Simulation summary

1. ordered Si0.5Ge0.5 (#166): PET-OMAD-S (machine-learned potential) volume 21.2 Å³ per atom
2. Cs3FeF6 (Fm-3m): GGA-PBE volume 22.3 Å³ per atom
3. ordered BaS0.5Te0.5 (#166), -1.5% biaxial strain in the (0001) plane: PET-OMAD-S+D3(BJ) (machine-learned potential) volume 34.6 Å³ per atom
4. TaNbW2Se8 (P-6m2), -1% uniaxial strain along [11-20]: GFN1-xTB (tight binding) volume 18.3 Å³ per atom
5. ferric antimonate (FeSbO4) (#65): r²SCAN volume 11.1 Å³ per atom
6. BiMn2SbO6 (R3), no spin: PBEsol+U volume 11.1 Å³ per atom
7. dimagnesium silicate (Mg2SiO4) (#55): GGA-PBEsol volume 8.8 Å³ per atom [observed: Mg2SiO4 (Pnma): volume = 10.31 Å³/atom (77 K, diffraction)]
8. cubic perovskite SrVO3, no spin: GGA-PBE volume 11.5 Å³ per atom [observed: SrVO3 (Pm-3m): volume = 11.33 Å³/atom (diffraction)]
9. ordered PbCd1.5Zn0.5Se3 (#123): PET-OMAD-S (machine-learned potential) volume 23.8 Å³ per atom
10. W3Mo4 (#69), -0.8% biaxial strain in the (001) plane: EAM (force field) volume 15.6 Å³ per atom
11. La2NiIn5Ga5 (#119), -0.8% biaxial strain in the (001) plane: SevenNet-0 (machine-learned potential) volume 23.6 Å³ per atom
12. Si2CGe (Pmn21), -0.75% biaxial strain in the (001) plane: PET-MAD-S 1.6 (machine-learned potential) volume 14.6 Å³ per atom
13. B3N2As (#187): r2SCAN+rVV10 volume 12.3 Å³ per atom
14. Sr2Cu3O4Br2 (I4/mmm): SevenNet-l3i5 (machine-learned potential) volume 19.1 Å³ per atom [observed: volume = 18.22 Å³/atom (diffraction)]
15. ordered W0.5Mo0.5 (#166): GGA-PBE volume 16.3 Å³ per atom
16. VMn (Pm-3m), -3% biaxial strain in the (001) plane: GGA-PBE volume 11.4 Å³ per atom [observed: unstrained VMn (Pm-3m): volume = 12.19 Å³/atom (diffraction)]
17. WNbS2Te2 (#156): PBE+D3(BJ) volume 21.2 Å³ per atom
18. ScIn3N4 (Cm), +0.8% biaxial strain in the (001) plane: GGA-PBEsol volume 15.3 Å³ per atom
19. epsilon-tantalum(III) nitride (#189), +2% biaxial strain in the (0001) plane: GGA-PBEsol volume 11.6 Å³ per atom [observed: unstrained TaN (P-62m): volume = 11.34 Å³/atom (diffraction)]
20. TaV3N4 (#166): r2SCAN+rVV10 volume 9.2 Å³ per atom
21. copper indium disulfide (CuInS2) (#166): GGA-PBEsol volume 17.1 Å³ per atom [observed: CuInS2 (I-42d): volume = 21.04 Å³/atom (diffraction)]
22. LiPSe2 (Cc): PET-OMAD-S+D3(BJ) (machine-learned potential) volume 18.3 Å³ per atom
23. AlPN2 (#51): LDA volume 11.1 Å³ per atom
24. Pb3ZrTi2O9 (Pmm2), +1.5% biaxial strain in the (100) plane: PET-OMat-S+D3(BJ) (machine-learned potential) volume 13.8 Å³ per atom